According to LDA, TaMo3 (P2/m, monoclinic) has a density of states within about 0.2 eV of the Fermi level of 0.457 states/eV per atom and a mean Fermi velocity of 7.464 10⁵ m/s. At the optPBE-vdW level, LiTiRuP (F-43m) shows a theoretical band gap of 0.96 eV. At the rev-vdW-DF2 level, Bi2In2S3O3 (P1, triclinic) (remark: doubtful: it includes the strain energy of another functional's geometry) shows a formation energy of -0.93 eV per atom. At the PBEsol0 level, ottemannite (Sn2S3) shows a theoretical smallest direct gap of 2.064 eV. At the r2SCAN level, Ba3SiSeS3O (R3m, rhombohedral) shows a highest zone-centre vibration of the computed cell of 872.4 cm⁻¹ and an energy of mixing from Ba3SiS4O and Ba3SiSe4O in the R3m structure of -4.918 meV/atom. At the r2SCAN level, Al3P2Sb (P3m1, trigonal) (-2.4% uniaxial strain along [11-20], other dimensions held) shows an energy relative to the unstrained cell of 6.102 meV/atom and a uniaxial stress, positive in tension of -3.558 GPa. According to OFR2, baddeleyite-type NbNO (+1.5% biaxial strain in the (010) plane, other dimensions held) has an energy relative to the unstrained cell of 7.833 meV/atom and a mean in-plane stress, positive in tension of 8.004 GPa. At the r²SCAN+D3(BJ) level, ordered Mg0.6Zn0.4O (C2/m, monoclinic) shows a theoretical band gap of 3.41 eV. At the PBEsol level, RbCs2P (Fm-3m) shows a hole mass (harmonic mean over directions) of 0.800 m_e, a shear modulus (Hill average) of 4.17 GPa, a Young's modulus (Hill average) of 11.39 GPa, an elastic constant C11 of 14.44 GPa and an elastic constant C12 of 13.90 GPa. According to r2SCAN, Sr2Au (I4/mcm, tetragonal) has a volume of 35.9 Å³ per atom. At the r2SCAN level, CaLaGa4 (Imm2) shows a volume of 22.1 Å³ per atom. According to r2SCAN, CsKH4N2 (Pm, monoclinic) (remark: without LO-TO splitting) has a highest zone-center phonon of 3450 cm⁻¹. Experiment gives unstrained AuSn4 (Aea2) a volume of 24.84 Å³/atom (diffraction). At the SevenNet-l3i5 (machine-learned potential) level, eta-AuSn4 (Ccce, orthorhombic) (+0.8% biaxial strain in the (010) plane) shows a volume of 26.5 Å³ per atom. According to PBEsol, Fe3PtNi2 (Cmmm) (remark: without LO-TO splitting) has a highest zone-center phonon of 274 cm⁻¹. According to HISS, PdCu (R-3m, rhombohedral) has a density of states within about 0.2 eV of the Fermi level of 0.290 states/eV per atom and a mean Fermi velocity of 9.114 10⁵ m/s. According to HSE06, TiNiAl4 (Amm2) has a density of states within about 0.2 eV of the Fermi level of 0.396 states/eV per atom.